r²SCAN+D4 run on AgAl4 in P-6m2, No. 187, ε_biax = +2% in the (11-20) plane, all other strains zero finished: density of states within about 0.2 eV of the Fermi level = 0.354 states/eV per atom
DFT (PBE) run on InAuO in Cmme, No. 67, pressure: 3 GPa finished: density of states within about 0.2 eV of the Fermi level = 0.084 states/eV per atom
DFT (PBEsol) run on Li2AlPTe in P4/mmm, No. 123, in the unit cell of Li2GaPTe finished: density of states within about 0.2 eV of the Fermi level = 0.194 states/eV per atom
DFT (PBEsol) run on Zr4CN3 in Pm-3m, -1.2% biaxial strain in the (001) plane finished: density of states within about 0.2 eV of the Fermi level = 0.284 states/eV per atom, energy relative to the unstrained cell = 7.224 meV/atom, mean in-plane stress, positive in tension = -8.292 GPa
DFT-LDA run on HfTaSi4 in F222, No. 22 finished: density of states within about 0.2 eV of the Fermi level = 0.235 states/eV per atom
rSCAN run on ZrTaC2 in P4/mmm finished: density of states within about 0.2 eV of the Fermi level = 0.268 states/eV per atom, mean Fermi velocity = 7.949 10⁵ m/s
revPBE run on Sc2AgTiN4 in P-6m2, No. 187, (0001) in-plane biaxial strain of -1.5% finished: density of states within about 0.2 eV of the Fermi level = 0.155 states/eV per atom, energy relative to the unstrained cell = 4.794 meV/atom, mean in-plane stress, positive in tension = -4.346 GPa
DFT (PBE) run on HgMnS2 in P3m1, No. 156 finished: density of states within about 0.2 eV of the Fermi level = 0.035 states/eV per atom, spin polarisation near the Fermi level = 37.50 %, largest spin moment on one atom = 4.253 μB
DFT (PBE) run on Cu2InSb in Pmma, No. 51, in the unit cell of Ni2InSb finished: density of states within about 0.2 eV of the Fermi level = 0.309 states/eV per atom
PBE+D3(BJ) run on RbC8 (rubidium graphite) in P6/mmm, No. 191, (0001) in-plane biaxial strain of +1.5% finished: density of states within about 0.2 eV of the Fermi level = 0.240 states/eV per atom
DFT (PBE) run on AuPb2Ga2 in Aea2, on the lattice of AuPb2Sn2 finished: density of states within about 0.2 eV of the Fermi level = 0.511 states/eV per atom
DFT (PBEsol) run on TiNbO4 in I-4m2, No. 119 finished: density of states within about 0.2 eV of the Fermi level = 0.614 states/eV per atom, spin polarisation near the Fermi level = 64.13 %, largest spin moment on one atom = 0.367 μB
DFT (PBEsol) run on Hg3Sb in Fm-3m, No. 225 finished: density of states within about 0.2 eV of the Fermi level = 0.479 states/eV per atom, mean Fermi velocity = 7.926 10⁵ m/s
DFT-LDA run on CuAlNBr in R3m finished: density of states within about 0.2 eV of the Fermi level = 0.380 states/eV per atom, mean Fermi velocity = 3.222 10⁵ m/s
AM05 run on nickeline (nickel monoarsenide) in P6_3/mmc, No. 194, pressure: 5 GPa finished: density of states within about 0.2 eV of the Fermi level = 0.523 states/eV per atom, mean Fermi velocity = 5.661 10⁵ m/s
DFT (PBEsol) run on ordered Zr0.5Ti0.5Si2 in F222, No. 22, (001) in-plane biaxial strain of +2.4% finished: density of states within about 0.2 eV of the Fermi level = 0.373 states/eV per atom
rev-vdW-DF2 run on RhAl3 in Pm-3m, No. 221, -1% uniaxial strain parallel to [111] finished: density of states within about 0.2 eV of the Fermi level = 0.315 states/eV per atom, mean Fermi velocity = 6.303 10⁵ m/s, energy relative to the unstrained cell = 0.623 meV/atom, uniaxial stress, positive in tension = -1.450 GPa
DFT-LDA run on CoAl (cobalt monoaluminide) in Pnma, No. 62 finished: density of states within about 0.2 eV of the Fermi level = 0.971 states/eV per atom, spin polarisation near the Fermi level = -21.59 %, largest spin moment on one atom = 0.310 μB
vdW-DF-cx run on L21 LuCu2In finished: density of states within about 0.2 eV of the Fermi level = 0.331 states/eV per atom, mean Fermi velocity = 7.219 10⁵ m/s
DFT (PBEsol) run on Cs2AuInBr6 in P4/mmm, No. 123 finished: density of states within about 0.2 eV of the Fermi level = 0.093 states/eV per atom
r2SCAN meta-GGA run on ordered PdNiSi0.5Ge1.5 in Pm, No. 6 finished: density of states within about 0.2 eV of the Fermi level = 0.345 states/eV per atom
MS2 run on Ta2Mo2CN3 in P4/mmm, No. 123, pressure: 8 GPa (remark: doubtful) finished: density of states within about 0.2 eV of the Fermi level = 0.572 states/eV per atom
DFT (PBE) run on B20 manganese silicide, (111) in-plane biaxial strain of +1% finished: density of states within about 0.2 eV of the Fermi level = 0.627 states/eV per atom, spin polarisation near the Fermi level = -52.34 %, largest spin moment on one atom = 1.020 μB, energy relative to the unstrained cell = 3.075 meV/atom, mean in-plane stress, positive in tension = 4.272 GPa [lab value: unstrained MnSi (cubic B20, P213): ordered moment = 0.4 μB (for Mn, 0 K)]
DFT (PBE) run on TiAgGa2 in Fm-3m, No. 225, in the unit cell of TiAgAl2 finished: density of states within about 0.2 eV of the Fermi level = 0.924 states/eV per atom, mean Fermi velocity = 2.852 10⁵ m/s, Drude plasma energy (mean over directions) = 4.418 eV, resistivity times mean free path, ρλ (mean over directions) = 9.926 10⁻¹⁶ Ω m²
PBE+D3(BJ) run on MoTaSTe3 in P3m1, No. 156, in the unit cell of MoVSTe3 finished: density of states within about 0.2 eV of the Fermi level = 0.639 states/eV per atom
DFT (PBEsol) run on Li2AgVO4 in P-6m2 finished: density of states within about 0.2 eV of the Fermi level = 0.195 states/eV per atom
revPBE run on Sr2RuNbO6 in I4/m finished: density of states within about 0.2 eV of the Fermi level = 0.323 states/eV per atom, spin polarisation near the Fermi level = -83.61 %, largest spin moment on one atom = 0.676 μB
r²SCAN+rVV10 run on PtOTe in P3m1, No. 156 (remark: doubtful) finished: density of states within about 0.2 eV of the Fermi level = 0.080 states/eV per atom
DFT-LDA run on Sn3CdO4 in P4mm finished: density of states within about 0.2 eV of the Fermi level = 0.069 states/eV per atom
DFT (PBE) run on ZrTi2N3 in I4/mmm, No. 139 finished: density of states within about 0.2 eV of the Fermi level = 0.388 states/eV per atom
r2SCAN meta-GGA run on Zr2TiNiSi4 in Pm, -3% uniaxial strain along [010] finished: density of states within about 0.2 eV of the Fermi level = 0.474 states/eV per atom, energy relative to the unstrained cell = 8.657 meV/atom, uniaxial stress, positive in tension = -5.766 GPa
r2SCAN meta-GGA run on kappa-carbide Co3AlC, under +4.5% shear between [110] and [001] (remark: doubtful) finished: density of states within about 0.2 eV of the Fermi level = 0.496 states/eV per atom